First-principles data

Q: What does MACE-MPA-0 (machine-learned potential) give for Ba2InSbS5 (Cmc21)?
A: The formation energy from the elements is -1.22 eV atom⁻¹.

Task: estimate the GGA-PBEsol result for Na2Mg2GeSe (#25).
Answer: formation energy from the elements -0.37 eV atom⁻¹

Q: What does GGA-PBE give for Pt3Pd5Si4 (#156)?
A: The DOS near EF (about ±0.4 eV) is 0.270 states/eV per atom.

Q: What does r2SCAN+D3(BJ) give for TaMoS2Te2 (#156)?
A: The DOS near EF (about ±0.2 eV) is 0.532 states/eV per atom.

Task: estimate the r²SCAN result for KAlZr2O6 (#38).
Answer: calculated direct gap Eg,dir 3.941 eV

Task: estimate the SCAN result for WSSe (#160) (under biaxial strain of +1.5% in the (0001) plane).
Answer: calculated bandgap 0.96 eV
As measured, WSSe (R3m) has an optical gap of 1.84 eV (film, 1 layer, photoluminescence band centre).

Task: estimate the revTPSS result for Al3PAs2 (#156) (under biaxial strain of +1.5% in the (11-20) plane).
Answer: hole effective mass (harmonic mean over directions) 0.302 mₑ

Task: estimate the GGA-PBEsol result for cubic NbN (remark: without LO-TO splitting).
Answer: maximum zone-center phonon frequency (no LO-TO splitting) 407 1/cm

Task: estimate the vdW-DF-cx result for K2NaCl3 (#139) (under biaxial strain of -2% in the (001) plane).
Answer: cell volume per atom 27.8 A^3/atom

Q: What does GGA-PBE give for ScTaS2 (P-3m1)?
A: The calculated bandgap is 0.00 eV.

Q: What does PBEsol+D3 give for Al3AsSb2 (#156)?
A: The Voigt–Reuss–Hill shear modulus is 31.38 GPa, the E_Hill is 80.34 GPa, the elastic stiffness constant C11 is 107.5 GPa, the elastic stiffness constant C12 is 38.96 GPa and the elastic stiffness constant C13 is 34.09 GPa.

Task: estimate the rev-vdW-DF2 result for 1T-FeCl2 (#164).
Answer: a-axis lattice constant 3.472 Å, c 5.819 Å, density 3.464 g/cm^3, nearest-neighbor distance averaged over all atoms 2.449 Å, shortest Cl–neighbor distance in the first coordination shell 2.449 Å and longest Cl bond length in the first coordination shell 2.449 Å
When FeCl2 (lawrencite, R-3m) is measured, the density is 3.16 g/cm³ (specific gravity).

Task: estimate the GGA-PBE result for WVN2 (#164).
Answer: formation energy from the elements -0.67 eV atom⁻¹

Q: What does GGA-PBEsol give for LaYTe3 (P3m1)?
A: The elastic stiffness constant C13 is 38.57 GPa, the elastic stiffness constant C33 is 45.32 GPa, the elastic stiffness constant C44 is 28.33 GPa, the ν (Hill average) is 0.393, the polycrystalline longitudinal sound velocity is 3.074 km/s and the shear sound speed (polycrystalline) is 1.291 km/s.

Q: What does GGA-PBEsol give for Sc3InAl2N6 (#156) (at 8 GPa)?
A: The lowest ω_opt(Γ) (< 0 if imaginary) is 99.12 1/cm.

Q: What does rigid-ion Morse (force field) give for Sn3GeO8 (#71) (under biaxial strain of +1.5% in the (100) plane)?
A: The E_strain is 6.610 meV per atom and the direction-averaged in-plane stress σip (positive for tension) is 6.090 GPa.

Q: What does LDA+U give for Pb2FeNbO6 (Pmm2) (spins ferromagnetic)?
A: The largest atomic spin magnetic moment is 4.171 Bohr magnetons.
Experimentally, PbFe0.5Nb0.5O3 (alloy, rhombohedral perovskite, R3) has an ordered moment of 2.55 μB (polycrystal, for Fe, 4.2 K, neutron diffraction).

Task: estimate the LDA result for 2H-Ge (under biaxial strain of +3.6% in the (0001) plane) (remark: without LO-TO splitting).
Answer: maximum zone-center phonon frequency (no LO-TO splitting) 285 1/cm
In experiments on unstrained Ge (4-layer polytype, P63/mmc), the highest zone-centre phonon is 299 cm⁻¹ (powder, Raman).

Task: estimate the LDA result for SnHgSe2 (#115).
Answer: formation energy from the elements -0.07 eV atom⁻¹

Q: What does GGA-PBEsol give for In4P3As (#8) (under biaxial strain of +0.5% in the (001) plane)?
A: The electron effective mass is 0.03 mₑ.

Q: What does LDA give for W2Se3Te (P3m1) (remark: doubtful: it includes the strain energy of another functional's geometry)?
A: The formation energy from the elements is -0.46 eV atom⁻¹.

Q: What does MACE-MPA-0 (machine-learned potential) give for CoCuAl (Imma) (at 4 GPa)?
A: The cell volume per atom is 12.3 A^3/atom.

Task: estimate the GFN1-xTB (tight binding) result for W3MoSe8 (#187) (remark: doubtful: it relaxed to a cell whose proportions differ from the given one's by over 8%).
Answer: electron effective mass 0.92 mₑ

Task: estimate the HSEsol result for SnSi2O6 (C2) (-1.2% biaxial strain in the (010) plane).
Answer: calculated bandgap 5.04 eV

Q: What does PET-MAD-S 1.6 (machine-learned potential) give for GaAlN2 (P3m1) (+2% uniaxial strain along [1-100], other dimensions held)?
A: The E_strain is 4.710 meV per atom and the uniaxial stress (tension positive) is 6.960 GPa.

Q: What does r²SCAN give for RbCuO (#139) (starting from the I4/m structure)?
A: The density is 4.175 g/cm^3, the nearest-neighbor distance averaged over all atoms is 2.168 Å, the a-axis lattice constant is 9.495 Å, the c is 5.823 Å and the minimum pair distance r_min around Cu sites is 1.827 Å.
In experiments on RbCuO (I4/mmm), a = 9.541, c = 5.812 Å (diffraction).

Q: What does LDA give for TaVSi4 (#3) (under biaxial strain of +3% in the (001) plane)?
A: The cell volume per atom is 13.8 A^3/atom.

Q: What does mBJ give for Zn2SiO4 (#122) (under biaxial strain of +0.75% in the (001) plane)?
A: The electron effective mass is 0.43 mₑ.

Task: estimate the GGA-PBEsol result for AgIn (#123) (biaxially strained by +3% in the (110) plane, cell otherwise fixed).
Answer: DOS near EF (about ±0.2 eV) 0.347 states/eV per atom, Fermi-surface average of vF 12.32 10⁵ m/s, E_strain 16.46 meV per atom and direction-averaged in-plane stress σip (positive for tension) 4.076 GPa

Task: estimate the MACE-MPA-0 (machine-learned potential) result for Pb2ZrTiO6 (#38).
Answer: cell volume per atom 14.4 A^3/atom

Task: estimate the GGA-PBEsol result for a sheet of AgBP2S6 (biaxially strained in plane by -0.75%).
Answer: ionisation energy 5.71 eV

Task: estimate the GFN1-xTB (tight binding) result for InGaAlP3 (P3m1) (P3m1 order with 0% unlike pairs).
Answer: cell volume per atom 23.1 A^3/atom